Calculated properties

Experimentally, Mn4Nb2O9 (P-3c1) has a volume of 10.96 Å³/atom (diffraction). We ran r2SCAN0 on Mn4Nb2O9 [P-3c1] and found that its volume per atom is 12 Å³ per atom.

Measurements on Ga2S3 (Cc) find a volume of 21.34 Å³/atom (294 K, diffraction). When monoclinic Ga2S3 [Cc] is calculated with PBEsol, the volume per atom is 21 Å³ per atom.

When half-Heusler ErPdBi is calculated with LDA, the volume per atom is 23 Å³ per atom.

In the lab, W (Im-3m) shows a volume of 15.85 Å³/atom (diffraction). When bcc W is calculated with revTPSS, the volume per atom is 16 Å³ per atom.

Experiment gives Y3Ga5O12 (Ia-3d) a volume of 11.55 Å³/atom (diffraction). When Y3Ga5O12 [Ia-3d] is calculated with BEEF-vdW, the volume per atom is 12 Å³ per atom.

In experiments on Cs2Hg3S4 (Ibam), the volume is 29.19 Å³/atom (293 K, diffraction). We ran RPBE on Cs2Hg3S4 [Ibam] and found that its volume per atom is 35 Å³ per atom.

Experiment gives CeB4 (P4/mbm) a volume of 10.64 Å³/atom (diffraction). When CeB4 [P4/mbm] is calculated with PBE0, the volume per atom is 10 Å³ per atom.

In experiments on Li2ZnSnSe4 (Pc), the volume is 24.45 Å³/atom (296 K, diffraction). We ran r2SCAN on Li2ZnSnSe4 [Pc] and found that its volume per atom is 25 Å³ per atom.

When Eu [Im-3m] is calculated with rVV10, the volume per atom is 39 Å³ per atom.

In experiments on RbOs2O6 (Fd-3m), the volume is 14.34 Å³/atom (2 K, diffraction). When RbOs2O6 [Fd-3m] is calculated with revPBE+D3, the volume per atom is 15 Å³ per atom.

When MnGa4 [Im-3m] is calculated with vdW-DF-cx, the volume per atom is 17 Å³ per atom.

In experiments on WOCl4 (I4), the volume is 23.94 Å³/atom (diffraction). We ran r2SCAN on WOCl4 [I4] and found that its volume per atom is 25 Å³ per atom.

Measurements on MnTiO3 (R-3) find a volume of 10.89 Å³/atom (diffraction). We ran SCAN on pyrophanite (MnTiO3) [R-3] and found that its volume per atom is 11 Å³ per atom.

In experiments on Tm (P63/mmc), the volume is 30.27 Å³/atom (diffraction). We ran vdW-DF2 on hexagonal close-packed Tm and found that its volume per atom is 32 Å³ per atom.

When LiAlSi2O6 (C2/c) is measured, the volume is 9.76 Å³/atom (298 K, diffraction). We ran MS2 on spodumene (LiAlSi2O6) and found that its volume per atom is 10 Å³ per atom.

When WAl4 [Cm] is calculated with rVV10, the volume per atom is 16 Å³ per atom.

In the lab, Cu (Fm-3m) shows a volume of 11.81 Å³/atom (diffraction). When fcc Cu is calculated with B3LYP, the volume per atom is 13 Å³ per atom.

Measurements on Cu2Sb (P4/nmm) find a volume of 16.28 Å³/atom (diffraction). We ran r2SCAN on cuprostibite (Cu2Sb) and found that its volume per atom is 16 Å³ per atom.

Experimentally, Li2CO3 (C2/c) has a volume of 9.88 Å³/atom (diffraction). We ran vdW-DF-cx on monoclinic Li2CO3 and found that its volume per atom is 10 Å³ per atom.

In experiments on CePO4 (P21/c), the volume is 12.37 Å³/atom (diffraction). When CePO4 [P21/c] is calculated with rev-vdW-DF2, the volume per atom is 13 Å³ per atom.

Experiment gives ZrCo2 (Fd-3m) a volume of 13.89 Å³/atom (diffraction). When C15 ZrCo2 [Fd-3m] is calculated with MACE-MPA-0 (a learned potential that was trained on PBE), at its own relaxed structure and not DFT's, the volume per atom is 14 Å³ per atom.

Experimentally, HfMo2 (Fd-3m) has a volume of 18.13 Å³/atom (diffraction). We ran PET-OMat (a learned potential that was trained on PBE), at its own relaxed structure and not DFT's on cubic Laves phase HfMo2 and found that its volume per atom is 18 Å³ per atom.

Experiment gives MnSi (P213) a volume of 11.82 Å³/atom (diffraction). We ran MS2 on B20 MnSi [P213] and found that its volume per atom is 11 Å³ per atom.

In experiments on CsGdCdSe3 (Cmcm), the volume is 31.48 Å³/atom (153 K, diffraction). When CsGdCdSe3 [Cmcm] is calculated with rVV10, the volume per atom is 32 Å³ per atom.